{"compound": "LaAg3Al", "space_group": "I4mm", "system": "(100) surface, 8.6 Å film", "method": "LDA", "remark": "doubtful", "N(E) within ~0.2 eV of EF [states/eV per atom]": 0.618}
{"compound": "AgAl3As2Te2", "space_group": "P-4m2", "method": "HSE06", "calculated maximum gap around the Fermi energy [eV]": 1.597, "calculated energy of the lowest unoccupied state relative to the highest occupied state [eV]": 1.597}
{"compound": "Zn4Pd5Sc (110) surface", "space_group": "P4/mmm, tetragonal", "system": "film thickness 4.5 Å", "method": "r²SCAN", "WF [eV]": 4.24}
{"compound": "ordered CdS0.75Te0.25 (010) surface", "space_group": "Cm, monoclinic", "system": "film thickness 4.2 Å", "method": "vdW-DF3-opt1", "electron affinity (EA) [eV]": 3.86}
{"compound": "ordered Sn0.4Ge0.6", "space_group": "C2, monoclinic", "system": "substitutional Si on the Sn site (Si_Sn) (next to 2 Ge and 2 Sn), 1-in-12 replacement", "method": "r2SCAN+rVV10", "remark": "doubtful: it includes the strain energy of another functional's geometry", "substitution energy [eV]": 0.21}
{"compound": "MoSi3C4", "space_group": "Cm", "method": "PET-OMat-S (machine-learned potential)", "mean atomic volume [Å3/atom]": 11.1}
{"compound": "AlCoMn2", "space_group": "F-43m, cubic", "system": "substitutional Li on the Mn site (Li_Mn) (next to 4 Co and 4 Mn), 1-in-16 replacement", "method": "r²SCAN", "net spin magnetisation per cell [Bohr magnetons]": 58, "max. atomic spin moment ms [Bohr magnetons]": 3.550}
{"compound": "B2 AlIr", "space_group": "Pm-3m, cubic", "system": "substitutional Pd on the Ir site (Pd_Ir), 1-in-16 replacement", "method": "PET-OMat-S (machine-learned potential)", "substitution energy [eV]": 0.59}
{"compound": "ordered Cd0.5Zn0.5Se (11-20) surface", "space_group": "R3m, rhombohedral", "system": "film thickness 6.2 Å", "method": "PBEsol", "calculated lowest direct bandgap [eV]": 1.635, "experiment": "bulk Cd0.5Zn0.5Se (alloy, F-43m): band gap = 2.1 eV (experimental value quoted from Adachi's 2009 compilation)"}
{"compound": "CrCuBaAs2 (100) surface", "space_group": "I-4m2, tetragonal", "system": "film thickness 4.1 Å", "method": "PBEsol", "WF [eV]": 4.19}
{"compound": "Al3PdNb2", "space_group": "P63/mmc, hexagonal", "method": "r²SCAN", "N(E) within ~0.4 eV of EF [states/eV per atom]": 0.398}
{"compound": "SnSO5", "space_group": "C2/c, monoclinic", "method": "r2SCAN0", "calculated Eg [eV]": 6.10}